DFT results

[DFT-HSE06] tungsten monoboride (P63/mmc): calculated band gap = 0.00 eV [expt.: WB (Cmcm): band gap 0 eV (a metal, no gap)]
[DFT-HSE06] orthorhombic tin selenide (Pnma): calculated band gap = 0.53 eV [expt.: band gap 0.88 eV (polycrystal, 95% dense, UV-Vis-NIR reflectance)]